{"compound": "Ta2RuCu", "space_group": "I4/mmm", "method": "PBE", "density of electronic states g(E) within roughly 0.2 eV on either side of the Fermi level [states/eV per atom]": 0.710, "average band velocity magnitude at EF [10⁵ m/s]": 4.726}
{"compound": "W4Mo", "space_group": "R-3m", "method": "PBEsol", "bulk resistivity at room temperature [micro-ohm cm]": 5.4}
{"compound": "PtSc", "space_group": "#221", "system": "with the lattice vectors of ScCu", "method": "PBEsol", "remark": "doubtful", "average band velocity magnitude at EF [10⁵ m/s]": 7.029}
{"compound": "3C-SiC", "method": "GLLB-SC", "CBM effective mass [m_0]": 0.30, "experimental value": "electron mass = 0.31 m_e (zincblende)"}
{"compound": "AlB2-type TiB2", "space_group": "P6/mmm", "system": "-2.4% uniaxial strain along [1-100]", "method": "r2SCAN", "volume per atom [Å3/atom]": 8.4, "experimental value": "unstrained TiB2 (P6/mmm): volume = 8.59 Å³/atom (diffraction)"}
{"compound": "γ-CuBr", "space_group": "#216", "method": "LDA", "CBM effective mass [m_0]": 0.11, "experimental value": "electron mass = 0.28 m_e (from emission band temperature shift, exciton-electron collision emission)"}
{"compound": "InGa2N3", "space_group": "P3m1", "method": "HSE06", "calculated energy gap [eV]": 1.59}
{"compound": "cubic BAs", "system": "biaxially strained by +1.5% in the (001) plane", "method": "mBJ", "calculated energy gap [eV]": 1.43, "experimental value": "unstrained BAs (zincblende, F-43m): band gap = 1.83 eV (single crystal, UV-Vis transmission)"}
{"compound": "AgBaAs", "space_group": "#194", "method": "PET-OMAD-S (machine-learned potential)", "volume per atom [Å3/atom]": 26.9, "experimental value": "volume = 27.32 Å³/atom (diffraction)"}
{"compound": "PtRu3", "space_group": "#187", "method": "PBE", "volume per atom [Å3/atom]": 14.2}
{"compound": "LaKTe2", "space_group": "#166", "method": "PET-OMAD-S (machine-learned potential)", "remark": "without LO-TO splitting", "ω_max(Γ) [cm-1]": 130}
{"compound": "PtRhIr2", "space_group": "#99", "method": "r2SCAN", "calculated energy gap [eV]": 0.00}
{"compound": "wurtzite GaN", "method": "PBEsol", "arithmetic mean of the Voigt and Reuss shear moduli [GPa]": 108.2, "VRH-averaged elastic modulus E [GPa]": 272.4, "C11 [GPa]": 346.1, "C12 [GPa]": 127.3, "C13 [GPa]": 91.62, "experimental value": "shear modulus = 118 GPa, Young's modulus = 308 GPa (single crystal), C11 = 390 GPa (wurtzite, single crystal, bulk), C12 = 141 GPa (wurtzite, 300 K), C13 = 106 GPa (single crystal, 300 K)"}
{"compound": "BeMg", "space_group": "#51", "method": "PET-OMAD-S (machine-learned potential)", "volume per atom [Å3/atom]": 14.6}
{"compound": "hcp Mg", "method": "PBEsol", "C13 [GPa]": 21.66, "C33 [GPa]": 69.37, "C44 [GPa]": 19.08, "polycrystalline Poisson's ratio ν (Hill average)": 0.276, "longitudinal wave speed cL in a polycrystal [km s⁻¹]": 6.007, "polycrystalline transverse sound velocity [km s⁻¹]": 3.344, "experimental value": "C13 = 21.7 GPa, C33 = 61.55 GPa (hexagonal, single crystal, 298 K), C44 = 16.4 GPa (hcp, single crystal), Poisson's ratio = 0.29 (isotropic), longitudinal speed of sound = 5823 m/s (293 K), transverse speed of sound = 3050 m/s (mean value)"}
{"compound": "Ta6SnSb", "space_group": "Pm-3", "method": "PET-OMAD-S (machine-learned potential)", "bulk modulus K [GPa]": 184}
{"compound": "ordered Al0.25Ga0.75P", "space_group": "#215", "method": "GW (G₀W₀@PBE)", "calculated energy gap [eV]": 2.06}
{"compound": "zinc blende AlP", "space_group": "#216", "system": "uniaxial [001] strain of +1.6%", "method": "PBEsol", "bulk modulus K [GPa]": 85, "experimental value": "unstrained AlP (F-43m): bulk modulus = 95 GPa"}
{"compound": "Mo3Cr", "space_group": "#225", "method": "PET-OMAD-S (machine-learned potential)", "polycrystalline transverse sound velocity [km s⁻¹]": 2.993, "elastic Debye temperature θD [K]": 411.9}
{"compound": "delta-CuTi", "method": "PBEsol", "mass density [g/cm3]": 6.757, "nearest-neighbor distance averaged over all atoms [angstrom]": 2.685, "a-axis lattice constant [angstrom]": 2.685, "unit cell dimension c [angstrom]": 3.797, "average distance from the Cu site to its 12 nearest neighbors [angstrom]": 2.685, "experimental value": "a = 3.14, c = 2.856 Å (diffraction); CuTi (amorphous): density = 6.25 g/cm³"}
{"compound": "zinc blende InP", "method": "PBEsol", "arithmetic mean of the Voigt and Reuss shear moduli [GPa]": 32.38, "VRH-averaged elastic modulus E [GPa]": 83.63, "C11 [GPa]": 94.65, "C12 [GPa]": 52.90, "C44 [GPa]": 43.46, "experimental value": "shear modulus = 33 GPa, Young's modulus = 89 GPa, C11 = 101.1 GPa (298 K), C12 = 56.1 GPa (zincblende, 300 K), C44 = 45.6 GPa (298 K)"}
{"compound": "AlSrSiH", "space_group": "#156", "system": "biaxially strained by -1.5% in the (0001) plane", "method": "PET-OMat-S (machine-learned potential)", "strain-induced change in total energy [meV per atom]": 4.277, "average in-plane stress (tensile positive) [GPa]": -2.459}
{"compound": "Ruddlesden-Popper Ba2SnO4", "space_group": "I4/mmm", "method": "r2SCAN", "remark": "doubtful", "hole effective mass (harmonic mean over directions) [m_0]": 1.782}
{"compound": "GaIn2N3", "space_group": "#164", "system": "biaxially strained by +3% in the (0001) plane", "method": "r2SCAN", "remark": "without LO-TO splitting", "ω_max(Γ) [cm-1]": 545}